Simulation summary

carbon dioxide (CO2) (No. 167)
functional: r2SCAN+rVV10
remark: doubtful
volume: 13.5 Å³ per atom
experiment: CO2 (Pa-3): volume = 14.82 Å³/atom (150 K, diffraction)

silver(I) sulfite (Ag2SO3) (No. 14)
functional: DFT-r2SCAN
volume: 14.6 Å³ per atom
experiment: volume = 14.69 Å³/atom (diffraction)

SrBi2O4 (No. 12), under biaxial strain of -3% in the (100) plane
functional: MACE-MPA-0+D3(BJ) (machine-learned potential)
volume: 17.6 Å³ per atom

gallium monoarsenide (GaAs) (No. 63)
functional: DFT-PBEsol
volume: 19.2 Å³ per atom
experiment: GaAs (F-43m): volume = 22.59 Å³/atom (diffraction)

HgPbMg2Te4 (No. 12)
functional: DFT-PBEsol
volume: 28.0 Å³ per atom

SrCuSeF (P4/nmm), -0.75% biaxial strain in the (001) plane
functional: DFT-PBEsol
volume: 17.6 Å³ per atom
experiment: unstrained SrCuSeF (P4/nmm): volume = 18.25 Å³/atom (diffraction)

monoclinic benzene (C6H6) (P21/c), at 0.5 GPa
functional: PET-OMAD-S+D3(BJ) (machine-learned potential)
volume: 8.4 Å³ per atom
experiment: C6H6 (P21/c) at ambient pressure: volume = 8.51 Å³/atom (296 K, diffraction)

PdPt3Si4 (P-1)
functional: DFT-r2SCAN
volume: 15.0 Å³ per atom